Compound & Space group & System & Method & Remark & CBM depth below vacuum [eV] & experiment \\
\hline
Janus SSeSn & P3m1 & nanosheet, 2-layer slab & LDA & doubtful & 5.41 & - \\
yttria(010) & Pbcn & film thickness 5.8 Å & LDA & - & 2.78 & Y2O3 (Ia-3): electron affinity 1.84 eV \\
C2SiTi(11-20) & P3m1 & film thickness 4.9 Å & PBE & - & 3.79 & - \\
rock salt tin monoselenide(110) & Fm-3m & film thickness 4.2 Å & PBEsol & - & 3.66 & SnSe (orthorhombic (GeS-type, Pnma)): electron affinity 4.03 eV ((100) face, photoemission plus optical absorption) \\
CdSe2Zn(11-20) & P3m1 & film thickness 4.2 Å & PBEsol & - & 3.70 & - \\
GaAlNP & R3m & (11-20) surface, 6.9 Å film & PBEsol & - & 4.20 & - \\
Hf3O8Sn(001) & Immm & film thickness 6.8 Å & PBEsol & - & 4.44 & - \\
HfS3SeZr & - & nanosheet & PBEsol & - & 5.26 & - \\
magnesium silicon nitride(11-20) & P3m1 & film thickness 4.7 Å & PBE0@PBE & - & 2.90 & - \\
PtS2Se2Sn & C2/m & nanosheet, 2-layer slab & PBE+D3(BJ) & - & 4.82 & - \\
Sb2SeTe2 & R3m & nanosheet, 1-layer-thick film & HSE06 & doubtful & 4.05 & - \\
Sc3In2AlN6 & C2/m & (100) surface, 20.3 Å film & PBE & - & 2.36 & - \\